DFT results

Calculations on orthorhombic Ag₂BaSnS₄ (space group I222) with DFT (PBE) yield a mean atomic volume of 26.1 Å³ per atom. As measured, it has a volume of 24.78 Å³/atom (diffraction). With DFT (r2SCAN), we obtain for monoclinic strontium yttrium ruthenate (space group P2₁/c) a mean atomic volume of 13.7 Å³ per atom. With DFT (PBE), we obtain for alpha-Hg₃S₂Cl₂ a mean atomic volume of 27.8 Å³ per atom. Experiment gives it a volume of 25.52 Å³/atom (diffraction). With r2SCAN+rVV10, we obtain for cubic potassium hexachlorostannate a mean atomic volume of 26.8 Å³ per atom. When it is measured, the volume is 27.64 Å³/atom (diffraction).